DFT results

PBEsol predicts that K4HgPAs (Cm, #8) has a cell volume per atom of 36.1 Å3/atom.
PBE predicts that K2Sn2AsSb (P3m1, #156) has a cell volume per atom of 35.3 Å3/atom.
MACE-MPA-0 (machine-learned potential) gives NaBiS2 (R-3m) a cell volume per atom of 24.5 Å3/atom.
PBEsol predicts that TaNbP2 (Pmm2) has a cell volume per atom of 15.5 Å3/atom.
PBEsol predicts that inverse Heusler Mn2RuSi (remark: doubtful) has a cell volume per atom of 11.7 Å3/atom.
PBE gives W3Mo4 (C2/m) a cell volume per atom of 15.9 Å3/atom.
PBEsol gives In4SnPb3 (I-42m, #121) a cell volume per atom of 28.3 Å3/atom.
PBEsol predicts that AuIn (Pm, #6) has a cell volume per atom of 21.0 Å3/atom.
GFN1-xTB (tight binding) gives InP a cell volume per atom of 26.7 Å3/atom. Experiment gives it a volume of 25.41 Å³/atom (diffraction).
rev-vdW-DF2 gives Ge3SnSi2N8 (Pm, #6) a cell volume per atom of 12.7 Å3/atom.
PBE gives BaHgO2 (R-3m) a cell volume per atom of 25.0 Å3/atom. In experiments on BaHgO2 (P6322), the volume is 20.59 Å³/atom (diffraction).
PBEsol gives TlBiSeTe (R3m, #160) a cell volume per atom of 31.0 Å3/atom.
PBE gives MgCd2Te3 (P3m1, #156) a cell volume per atom of 35.6 Å3/atom.
PBEsol predicts that ScInAlGaN4 (P2/m, #10) has a cell volume per atom of 10.4 Å3/atom.
MACE-MPA-0 (machine-learned potential) gives Cr2SbTe (P-6m2, #187) a cell volume per atom of 22.4 Å3/atom.
optB88-vdW gives B2 FeCo (Pm-3m, #221) a cell volume per atom of 11.5 Å3/atom. In the lab, FeCo (Pm-3m) shows a volume of 11.66 Å³/atom (diffraction).
PET-MAD-S 1.6+D3(BJ) (machine-learned potential) gives Al3As2P (I-4m2, #119) a cell volume per atom of 21.8 Å3/atom.
PET-MAD-S 1.6+D3(BJ) (machine-learned potential) gives Ga2PAs (P3m1, #156) a cell volume per atom of 21.2 Å3/atom.
PBE+D3 predicts that Bi2S3 (R-3m, #166) has a cell volume per atom of 26.1 Å3/atom. As measured, Bi2S3 (Pnma) has a volume of 25.35 Å³/atom (diffraction).
PBE gives YInGa2Al4O12 (R3, #146) a cell volume per atom of 10.4 Å3/atom.
r2SCAN gives Ti3Nb2C2N3 (Imm2, #44) a cell volume per atom of 10.3 Å3/atom.
r2SCAN gives half-Heusler ScNiSb a cell volume per atom of 18.8 Å3/atom.
PBEsol predicts that KPb (P4/mmm, #123) has a cell volume per atom of 33.7 Å3/atom. In the lab, KPb (I41/acd) shows a volume of 39.21 Å³/atom (diffraction).
PET-OMAD-S (machine-learned potential) gives Ca4In4Sb3As (R3m, #160) a cell volume per atom of 29.5 Å3/atom.
r2SCAN predicts that Co2NiSi6 (I4/mmm, #139) has a cell volume per atom of 12.6 Å3/atom.
PBEsol gives B2AlAsSb2 (P3m1) a cell volume per atom of 19.5 Å3/atom.
PBEsol gives Ag3Au3In2 (Pmm2, #25) a cell volume per atom of 18.1 Å3/atom.
CHGNet 0.3.0 (machine-learned potential) predicts that L12 Pd3Fe (Pm-3m) has a cell volume per atom of 14.6 Å3/atom.
r2SCAN+D3(BJ)-ATM gives SnGeSi4O12 (C2, #5) a cell volume per atom of 13.2 Å3/atom.
Stillinger-Weber (force field) predicts that Zn3SeS2 (Imm2, #44) has a cell volume per atom of 21.0 Å3/atom.
MACE-MPA-0 (machine-learned potential) predicts that brannerite-type ThTi2O6 has a cell volume per atom of 13.2 Å3/atom. Measurements on ThTi2O6 (C2/m) find a volume of 12.86 Å³/atom (diffraction).
PBEsol predicts that lautite (CuAsS) has a cell volume per atom of 19.0 Å3/atom. Experiment gives it a volume of 19.35 Å³/atom (298 K, diffraction).